TaGe (space group P63/mmc) was studied in LDA, where its average volume per atom equals 21 A^3/atom. Ga2Al2SbAs3 (space group Fmm2) (+3.6% shear strain between [001] and [010]) was studied in GGA-PBEsol, where its average electron effective mass equals 0.13 m_0. Within LAK, In3Sn2 (space group Fmmm) is found to have an average DOS within approximately ±0.2 eV of the Fermi level of 0.476 states/eV per atom. Ag2CuO2 (space group R-3m) was studied in PET-OMat-S (machine-learned potential) (remark: without LO-TO splitting), where its ω_max(Γ) equals 375 1/cm. Fe3Co2Ni2 (space group Cm) (+4.5% biaxial strain in the (010) plane, other dimensions held) was studied in EAM (force field), where its E(ε) − E(0) equals 48.41 meV/atom and its average in-plane stress (σxx + σyy)/2 (tensile > 0) equals 13.83 GPa. C40 TaSi2 (space group P6422) was studied in GGA-PBEsol, where its C33 equals 488.4 GPa, its C44 equals 141.7 GPa, its Hill-averaged Poisson ratio equals 0.193, its vL (polycrystal) equals 6.604 km s⁻¹, its aggregate shear-wave velocity VS equals 4.072 km s⁻¹ and its elastic Debye temperature θD equals 551.0 K. In the lab, it shows a C33 of 476.7 GPa (resonant ultrasound spectroscopy), a C44 of 143.7 GPa (resonant ultrasound spectroscopy), a Poisson's ratio of 0.19 (295 K, resonant ultrasound spectroscopy) and a Debye temperature of 465 K (calorimetric, low-temperature specific heat). Within SevenNet-0 (machine-learned potential), AgNiSn2 (space group P-3m1) is found to have a shear modulus (VRH average) of 21.28 GPa, a polycrystalline Young's modulus (Hill) of 58.93 GPa, a C11 of 116.1 GPa, a C12 of 77.34 GPa, a C13 of 70.72 GPa and a C33 of 100.2 GPa. Within GGA-PBEsol, CuIn2Sn2 (space group C2/c) (-1% biaxial strain in the (100) plane) is found to have a maximum distance from Sn to its first-shell neighbors of 2.741 angstrom and a strain component in the direction normal to (100) of 0.672 %. Within GGA-PBE, Cu2PbSnSe4 (space group I-4) is found to have a mass density of 5.777 g/cm3, an average nearest-neighbor distance of 2.545 angstrom, a unit-cell parameter a of 6.018 angstrom, a c lattice constant of 12.20 angstrom and a mean distance d_avg of the 4 nearest atoms from the Sn site of 2.643 angstrom. In8N5P3 (space group P3m1) (-3% biaxial strain in the (0001) plane) was studied in GGA-PBE, where its average volume per atom equals 19 A^3/atom. Within GGA-PBE, TaMo2C3 (space group P-6m2) (+0.8% uniaxial strain along [0001]) is found to have a unit-cell parameter a of 2.955 angstrom, a c lattice constant of 17.23 angstrom, a mass density of 10.42 g/cm3, an average nearest-neighbor distance of 2.209 angstrom, a d_min(Ta–first shell) of 2.244 angstrom and a maximum distance from Ta to its first-shell neighbors of 2.296 angstrom. Cs2ScAgCl6 (space group P4/mmm) (P4/mmm order with 33% unlike pairs) was studied in GGA-PBEsol, where its E − E(Fm-3m ordering) equals 54.98 meV/atom. Within GGA-PBEsol, delafossite ScAgO2 is found to have an average volume per atom of 14 A^3/atom. HfGeTi2O8 (space group P2) was studied in r²SCAN, where its computed Eg equals 3.2 eV. beta-Co was studied in LDA (remark: doubtful), where its density of states at the Fermi level equals 1.174 states/eV per atom. Within HSE06@PBE, CaMg2Sb2 (space group P-3m1) (on the lattice of CaMg2Bi2) is found to have a computed Eg of 1.5 eV.